First-principles data

rVV10 gives ZrMoS4 (space group Cm) (remark: without LO-TO splitting) a top optical phonon of 368 cm-1.
DFT-LDA gives HfTeSe (space group C2/m) (at 6 GPa) a volume of 23.1 Å³/atom.
DD-r2SCANH gives Ag2CaPbCl6 (space group R3) a calculated band gap of 5.72 eV.
LDA (VWN) gives Zr3Cu2AuGa3Sn3 (space group P-1) a density of states within about 0.4 eV of the Fermi level of 0.388 states/eV per atom.
In the lab, ZrPtGe (Pnma) shows a resistivity of 431 μΩ cm (polycrystal, 300 K, four-probe). r2SCAN meta-GGA gives ZrPtGe (space group P63mc) (remark: doubtful) a resistivity from phonons at 300 K (in the basal plane) of 50.29 μΩ cm, a resistivity from phonons at 300 K (along c) of 139.4 μΩ cm, an electron-phonon coupling constant λ of 0.437 and an electrons' mean free path at 300 K of 32.68 nm.
r2SCAN meta-GGA gives SrMgSn2Al (space group I-4m2) an energy of formation of -0.38 eV/atom.
DFT (PBEsol) gives AtCl3 (space group Cmc2_1) ([100]–[001] shear strain: +1.8%) a calculated band gap of 1.20 eV.
PBEsol+D3 predicts that Mg2Cd2S3Se (space group P3m1) has a lowest optical phonon at the zone centre (negative if imaginary) of 30.74 cm⁻¹.
DFT (PBEsol) predicts that SiGe (space group P-4m2) has a volume of 21.3 Å³/atom.
DFT (PBEsol) predicts that NiW3B4 (space group Cm) ([100]–[010] shear strain: +1.8%) has a density of states within about 0.2 eV of the Fermi level of 0.387 states/eV per atom, an energy relative to the unstrained cell of 1.868 meV/atom and a shear stress of 3.364 GPa.
In experiments on unstrained BiO2 (C2/c), the volume is 13.98 Å³/atom (diffraction). HISS gives BiO2 (space group C2/c) (ε_[001] = +1%, uniaxial) a volume of 14.1 Å³/atom.
As measured, unstrained Li2O (Fm-3m) has a volume of 8.26 Å³/atom (diffraction). PBEsol+D3(BJ) predicts that Li2O (space group P4_2/mnm) (ε_[100] = +1.5%, uniaxial) has a volume of 8.9 Å³/atom.
HSE06 hybrid DFT gives Y2LuAlO (space group P4/mmm) (at 5 GPa) a density of states within about 0.2 eV of the Fermi level of 0.505 states/eV per atom.
HISS gives TiZr2Se3S3 (space group P1) (on the lattice of HfZr2Se3S3) a calculated smallest direct gap of 1.952 eV.
PET-OMat-S (machine-learned potential) gives Cs2NaRhCl6 (space group Fm-3m) an energy of formation of -1.61 eV/atom.
DFT (PBEsol) predicts that RuIrCu (space group P4/nmm) has an elastic constant C33 of 334.2 GPa, an elastic constant C44 of 172.0 GPa, a Drude plasma energy (mean over directions) of 6.208 eV, a Drude plasma energy (in the basal plane) of 6.802 eV, a Drude plasma energy (along c) of 4.805 eV and a resistivity times mean free path, ρλ (mean over directions) of 6.955 10⁻¹⁶ Ω m².